First-principles data

6H-SiC (P63mc) (at 7.5 GPa) was studied in GFN1-xTB (tight binding), where its volume per atom equals 10.9 A^3/atom. When SiC (6-layer polytype, P63mc) at ambient pressure is measured, the volume is 10.36 Å³/atom (diffraction). Within DFT-PBEsol, rhombohedral Co3 Ge1 Ru1 Si3 (R3, rhombohedral) is found to have a volume per atom of 11.5 A^3/atom. Within DFT (r2SCAN), hcp Zn (hexagonal close-packed starting structure) is found to have a volume per atom of 14.4 A^3/atom. Experimentally, it has a volume of 15.21 Å³/atom (diffraction). rhombohedral In1 O3 Y1 (R3c, rhombohedral) was studied in hybrid DFT (HSE06), where its volume per atom equals 13.5 A^3/atom. In the lab, In1 O3 Y1 (P63cm) shows a volume of 13.86 Å³/atom (diffraction). tetragonal Ag2 Ba1 Mg2 (I4/mmm, tetragonal) was studied in hybrid DFT (HSE06), where its volume per atom equals 27.4 A^3/atom. Ti6ZnSb2 (P-62m) was studied in hybrid DFT (HSE06), where its volume per atom equals 17.7 A^3/atom. Within optB88-vdW+U, trigonal S2 Te1 Zn3 (P3m1, trigonal) is found to have a volume per atom of 22.6 A^3/atom. Within MS2, hexagonal Al2 Ca1 O4 (P6₃22, hexagonal) is found to have a volume per atom of 13.3 A^3/atom. When Al2 Ca1 O4 (P21/c) is measured, the volume is 12.73 Å³/atom (diffraction).